PET-OMAD-S (machine-learned potential) predicts that an ultrathin sheet of Bi2GeTe4 has a mean 2D Young's modulus of 58.42 N/m.

As measured, Ga2O3 (C2/m) at ambient pressure has a volume of 10.44 Å³/atom (273 K, diffraction). PET-OMAD-S (machine-learned potential) predicts that delta-gallium(III) oxide (at a pressure of 5 GPa) has a volume per atom of 10 Å³ per atom.